When unstrained MgCaC2O6 (R-3) is measured, the highest zone-centre phonon is 1441 cm⁻¹ (295 K, Raman).
Q: What does DFT (PBEsol) give for dolomite (MgCaC<sub>2</sub>O<sub>6</sub>) (-2% biaxial strain in the (0001) plane) (remark: without LO-TO splitting)?
A: The maximum zone-center phonon frequency (no LO-TO splitting) is 1456 cm-1.

Q: What does PET-OMat-S (machine-learned potential) give for ScTaS<sub>2</sub> [P-6m2]?
A: The volume is 20.1 Å³/atom.

Q: What does PW91 give for InAlN2 [R-3m] (+3.38% shear strain between [1-100] and [0001])?
A: The electron effective mass m* is 0.32 m_0.

Q: What does DFT (PBEsol) give for Nb2CSn [P63/mmc] (on the lattice of Nb2CAs)?
A: The N(E) within ~0.2 eV of E<sub>F</sub> is 0.300 states/eV per atom.